DFT results

PBE+D3(BJ) run on CsCl-type AgI (space group Pm-3m) finished: volume = 26.8 Å³/atom [measured: AgI (P6mm): volume 34.45 Å³/atom (diffraction)]
GGA-PBE run on rhombohedral ordered OsGe0.25Si0.75 (space group R3), -1.5% isotropic strain within the (11-20) plane finished: calculated band gap = 0.39 eV
GLLB-SC run on hexagonal ordered Hg0.5Zn0.5S (space group P6_3mc), at a pressure of 3 GPa finished: calculated smallest direct gap = 1.344 eV
MACE-MPA-0 (machine-learned potential) run on orthorhombic Ba4MgZr5O15 (barium magnesium zirconium oxide) (space group Cmmm) finished: volume = 15.1 Å³/atom
GGA-PBE run on tetragonal intermetallic TiCu2Al (space group P4/mmm) finished: bulk modulus = 125 GPa
GGA-PBE run on AlSb (aluminum antimonide) finished: volume = 30.5 Å³/atom [measured: volume 28.86 Å³/atom (diffraction)]
GGA-PBEsol run on monoclinic Sc3GaAlN5 (scandium gallium aluminum nitride) (space group Cm) finished: transverse speed of sound in a polycrystal = 5.353 km/s, elastic Debye temperature = 811.6 K
MACE-MPA-0 (machine-learned potential) run on Sr2RuNbO6 (space group I4/m), +0.75% biaxial strain in the (001) plane finished: energy relative to the unstrained cell = 1.012 meV/atom, mean in-plane stress, positive in tension = 1.619 GPa
DFT-LDA run on monoclinic ZrVSe2Te2 (space group Pm), [010]–[001] shear strain: +6.75% finished: magnetic moment = 0.21 μB/atom
SevenNet-l3i5 (machine-learned potential) run on rhombohedral Sr4HgCdGe2 (strontium mercury cadmium germanide) (space group R-3m), -2% isotropic strain within the (11-20) plane finished: energy relative to the unstrained cell = 4.297 meV/atom, mean in-plane stress, positive in tension = -1.203 GPa
r2SCAN meta-GGA run on HfTiNb2N4 (space group P2/m), -0.75% biaxial strain in the (001) plane finished: longest distance from Hf to its first shell of neighbours = 2.177 Å, strain normal to the (001) plane = 0.699 %
GGA-PBEsol run on monoclinic Ti3VSi4 (titanium vanadium silicide) (space group Pm), at a pressure of 10 GPa finished: density of states within about 0.2 eV of the Fermi level = 0.502 states/eV per atom